Formula  Space group  Theory  Remark  Result  expt.
Pd6CuGa2 (201) surface  P4_2/mnm  DFT (r2SCAN)  -  surface energy per unit area 1.54 J/m²  -
BiSb2  P-3m1  r2SCAN+rVV10  -  density 7.74 g/cm3; energy above the convex hull of competing phases 13 meV/atom; cohesive energy Ec 2.71 eV/atom; density of states at the Fermi level 0.09 per eV per atom  BiSb2 (R-3m): density = 7.864 g/cm³ (282.85 K, specific gravity of Bi-Sb alloy)
Ca2Pd2Cd  Immm  DFT (r2SCAN)  -  G-modulus 25 GPa; Young's modulus of elasticity 66 GPa  -
Y2Ge2O7  P21/c  r2SCAN+rVV10  -  average volume per atom 13.7 Å^3/atom  Y2Ge2O7 (P43212): volume = 13.01 Å³/atom (295 K, diffraction)
Ti2MoIn  Fm-3m  DFT (r2SCAN)  -  K0 151 GPa  -
TiAl31Bi16Sb16  C2  HSEsol  the magnetic order is undecided  largest atomic magnetic moment 0.94 Bohr magnetons; magnetization 0.01 T  -
WTe2 (001) surface  Pmn2_1  r2SCAN+rVV10  -  surface energy per unit area 0.18 J/m²  -
BaGeTeO6 (11-22) surface  P312  DFT (r2SCAN)  -  r2SCAN molecular adsorption energy of H2 -0.08 eV  -
K2UO4  I4/mmm  DFT (r2SCAN)  -  relative volume change on filling with lithium 18.3 %; average Li intercalation voltage 0.74 V; average binding energy of interstitial Li 0.74 eV; inserted Li per f.u. 1; energy of the Li-filled structure relative to competing phases 77 meV/atom  -
KLiZnTe2  I-4m2  hybrid DFT (HSE06)  -  calculated smallest direct gap 2.48 eV; calculated energy gap including spin-orbit interaction 2.11 eV  -
Sm2PdO4  Cmce  hybrid DFT (HSE06)  4f moments left out  magnetic moment per atom 0.00 μB per atom  -
CrSO4·3H2O  Cc  r2SCAN+U  -  largest atomic magnetic moment 3.15 Bohr magnetons; magnetization 0.00 T; energy of the lowest non-ferromagnetic order relative to the ferromagnetic state -2 meV per magnetic atom  -